formula; space group; method; calculated band-gap energy [eV]; experiment
orthorhombic silver thiophosphate; Pmn21, No. 31; an optimally tuned hybrid with spin-orbit coupling; 2.64; band gap = 2.43 eV (powder, diffuse reflectance)